Simulation summary

PET-OMat-S (machine-learned potential) run on V₂SnGeH₂ (Pmm2) finished: formation energy = -0.05 eV atom⁻¹
PBE+D3(BJ) run on W₃MoSe₈ (Pmm2) finished: lattice parameter along the a axis = 3.277 angstrom, lattice constant b = 12.76 angstrom, c = 5.677 angstrom, density = 8.951 g/cm^3, mean distance to the closest neighbouring atom = 2.531 angstrom, distance from selenium to the closest atom in its first coordination shell = 2.527 angstrom
PBE run on MgB2TiO6 (R-3) finished: formation energy = -2.69 eV atom⁻¹
PBEsol run on HfTiNbVN₄ (P2/m), using the HfTiTaNbN₄ cell parameters finished: mean distance to the closest neighbouring atom = 2.182 angstrom, average nearest-neighbor distance at the 6-coordinate V site = 2.187 angstrom
r2SCAN+rVV10 run on Ti₃Mo₃Cu₇ (R3m) finished: N(E) within ~0.4 eV of E_F = 0.976 states/eV per atom
PBEsol run on alpha-quartz GeO2 (P3221) (remark: without LO-TO splitting) finished: highest phonon wavenumber at q = 0 (without LO–TO splitting) = 902 cm⁻¹; vs measured: highest zone-centre phonon = 960 cm⁻¹ (Raman)
PBE run on Pb2ScNbO6 (Pmm2) finished: calculated band gap = 2.34 eV; vs measured: Pb2ScNbO6 (alloy, Pm-3m): band gap = 3.2 eV (optical absorption edge)
r2SCAN run on Mn₃PtO (P4̄m2) finished: density = 9.273 g/cm^3, mean distance to the closest neighbouring atom = 2.185 angstrom, lattice parameter along the a axis = 3.987 angstrom, c = 4.233 angstrom, average nearest-neighbor distance at the 6-coordinate O site = 2.037 angstrom
PBE run on Fe14CoNi (Cmmm) finished: formation energy = -0.01 eV atom⁻¹
CHGNet 0.3.0 (machine-learned potential) run on CdMnTe2 (Cmmm), +1% biaxial strain in the (100) plane finished: E_strain = 1.040 meV/atom, mean biaxial stress (tension positive) = 0.601 GPa
r2SCAN run on Sr3Ga3Si2TaO14 (P321) finished: compression modulus = 106 GPa
r2SCAN run on PbCl2 (P42/mnm) finished: direction-averaged hole mass m_h (harmonic mean) = 1.281 m₀
LDA run on InAlPAs (R3m) finished: min. optical phonon freq. at Γ (imag. as negative) = 66.69 cm⁻¹
PET-OMAD-S (machine-learned potential) run on HfZr₂MoSi₄ (Pmmm) (remark: without LO-TO splitting) finished: highest phonon wavenumber at q = 0 (without LO–TO splitting) = 370 cm⁻¹
PET-OMAD-S (machine-learned potential) run on WMoS₄, nanosheet, +2.25% in-plane biaxial strain (remark: without LO-TO splitting) finished: highest phonon wavenumber at q = 0 (without LO–TO splitting) = 440 cm⁻¹
MACE-MPA-0 (machine-learned potential) run on LaYO₃ (P3̄m1), +0.5% (101̄0) biaxial strain finished: min. optical phonon freq. at Γ (imag. as negative) = 66.18 cm⁻¹